- W4AuGeC2 in P-6m2: HSE06 hybrid DFT formation enthalpy 0.21 eV atom⁻¹
- hexagonal TaNb₂WS₈ in P6̄m2: rev-vdW-DF2 formation enthalpy -1.13 eV atom⁻¹
- monoclinic Hf₃VMoC₅ in Cm: HSE06 hybrid DFT formation enthalpy -0.64 eV atom⁻¹
- Sc2AuIn in P4/mmm: vdW-DF3-opt1 formation enthalpy -0.69 eV atom⁻¹
- weberite-type La₃TaO₇: SevenNet-l3i5 (machine-learned potential) formation enthalpy -3.39 eV atom⁻¹
- Mg2LaRh in Cmcm: r2SCAN meta-GGA (remark: doubtful: it relaxed to a cell whose proportions differ from the given one's by over 8%) formation enthalpy -0.49 eV atom⁻¹
- monoclinic TiAsS₄ in P2/m: rVV10 (remark: doubtful: it includes the strain energy of another functional's geometry) formation enthalpy -0.72 eV atom⁻¹
- trigonal NiPd₃InBi in P3m1: HSE06 hybrid DFT (remark: doubtful: it includes the strain energy of another functional's geometry) formation enthalpy -0.36 eV atom⁻¹
- rhombohedral CdZn₄Te₅ in R3̄m: HSE06 hybrid DFT (remark: doubtful: it includes the strain energy of another functional's geometry) formation enthalpy -0.28 eV atom⁻¹
- cubic DyHgPb in F4̄3m: MS-B86bl formation enthalpy -0.38 eV atom⁻¹
- tetragonal V₂RhCo in P4/mmm: r2SCAN meta-GGA formation enthalpy -0.20 eV atom⁻¹
- Au3Al in Immm: r2SCAN+rVV10 formation enthalpy -0.22 eV atom⁻¹
- Sn5PbSe8 in C2/m: DFT-LDA (remark: doubtful: it includes the strain energy of another functional's geometry) formation enthalpy -0.41 eV atom⁻¹
- HfPt2NiGe2 in P-4m2: HSE06 hybrid DFT (remark: doubtful: it includes the strain energy of another functional's geometry) formation enthalpy -0.50 eV atom⁻¹
- CdSnBr6 in P-3: DFT-LDA (remark: doubtful: it includes the strain energy of another functional's geometry) formation enthalpy -0.95 eV atom⁻¹
- BaZrO3 in I4/mcm: r2SCAN meta-GGA formation enthalpy -3.65 eV atom⁻¹ [observed: BaZrO3 (Pm-3m): formation enthalpy -1780 kJ/mol (298 K, Barin's thermochemical tables)]